compound  method  volume per atom [Å³ per atom]  observed
aluminum nitride AlN  r2SCAN  10.4  volume 10.43 Å³/atom (diffraction)